DFT results

1. A15 SnV3 (Pm-3n, No. 223): DFT (PBEsol) density of states within about 0.2 eV of the Fermi level 1.460 states/eV per atom
2. Mg2FeH6 (Fm-3m): WC (remark: doubtful: it includes the strain energy of another functional's geometry) formation energy -0.37 eV per atom; vs experimental value: formation enthalpy = -247.2 kJ/mol
3. BaMg4 (I4/mmm): DFT (PBEsol) density 2.513 g/cm³, mean distance to the nearest neighbour 3.165 Å, lattice constant a 4.770 Å, lattice constant c 13.62 Å, mean distance from the Mg site to its first shell of neighbours 3.044 Å
4. Mo3N4Nb (P4/mmm, No. 123): DFT (PBEsol) (remark: without LO-TO splitting) highest zone-center phonon 575 cm⁻¹
5. 6H-SiC (P63mc), started as P63mc (form 2): r2SCAN meta-GGA calculated band gap 2.40 eV; vs experimental value: band gap = 3.03 eV (6H, 300 K)
6. LaO3Y (P-6m2, No. 187): DFT (PBEsol) bulk modulus 107 GPa
7. B1 BaTe: DFT (PBEsol) (remark: without LO-TO splitting) highest zone-center phonon 95 cm⁻¹
8. half-Heusler HfPtGe (F-43m): DFT (PBEsol) lowest optical phonon at the zone centre (negative if imaginary) 173.2 cm⁻¹, birefringence (extraordinary less ordinary index) 0.000
9. Si3Sn (P3m1, No. 156): PET-OMAD-S (machine-learned potential) (remark: without LO-TO splitting) highest zone-center phonon 443 cm⁻¹
10. CNb2Zr (P6_3/mmc, No. 194): DFT (PBEsol) volume 16.0 Å³ per atom
11. NbW (P4/nmm, No. 129), periodic 4/4 multilayer: DFT (PBEsol) density of states within about 0.4 eV of the Fermi level 0.647 states/eV per atom
12. B3 AlAs, +4.5% strain along [001], no Poisson relaxation: DFT (PBE) energy relative to the unstrained cell 15.04 meV/atom, uniaxial stress, positive in tension 4.489 GPa
13. C2SiTa (R-3m, No. 166): DFT (PBEsol) density 9.993 g/cm³, mean distance to the nearest neighbour 2.092 Å, lattice constant a 2.974 Å, lattice constant c 15.17 Å, mean distance from the Si site to its 6 nearest neighbours 2.048 Å
14. beta-cristobalite O2Si (I-42d, No. 122), (001) biaxial strain, ε = -3%: DFT (PBEsol) bulk modulus 26 GPa; vs experimental value: unstrained O2Si (amorphous, fused silica): bulk modulus = 38 GPa
15. α′-Ag3In (Pm-3m): DFT (PBE) volume 19.0 Å³ per atom; vs experimental value: volume = 17.79 Å³/atom (diffraction)
16. AlGaN2 (P4/mmm, No. 123), in the ScAlN2 lattice: DFT-LDA calculated smallest direct gap 1.358 eV
17. TaWNbRu (F-43m): r2SCAN meta-GGA elastic constant C44 99.21 GPa, Drude plasma energy (mean over directions) 3.519 eV, resistivity times mean free path, ρλ (mean over directions) 20.89 10⁻¹⁶ Ω m², Poisson's ratio (Hill average) 0.299, longitudinal speed of sound in a polycrystal 5.376 km/s, transverse speed of sound in a polycrystal 2.876 km/s
18. MgO2Zn (P-6m2, No. 187), (0001) biaxial strain, ε = -3%: DFT (PBEsol) bulk modulus 160 GPa
19. B1 MgO, (001) biaxial strain, ε = -1.2%: GW (G₀W₀@PBE) calculated smallest direct gap 7.324 eV; vs experimental value: unstrained MgO (rock salt, Fm-3m): band gap = 7.83 eV
20. AlGa3Sb4 (P-4m2, No. 115): DFT (PBEsol) volume 28.7 Å³ per atom
21. CoNiGe2 (P4/mmm): r2SCAN meta-GGA volume 12.4 Å³ per atom
22. fluorite-type Ga2Pt: DFT (PBEsol) electron-phonon coupling constant λ 0.659, electrons' mean free path at 300 K 7.750 nm
23. alpha-AlF3: DFT (PBEsol) elastic constant C33 169.2 GPa, elastic constant C44 73.99 GPa, Poisson's ratio (Hill average) -0.008, longitudinal speed of sound in a polycrystal 6.265 km/s, transverse speed of sound in a polycrystal 4.448 km/s, elastic Debye temperature 644.5 K
24. hexagonal MoP: DFT (PBEsol) volume 14.1 Å³ per atom; vs experimental value: volume = 14.35 Å³/atom (diffraction)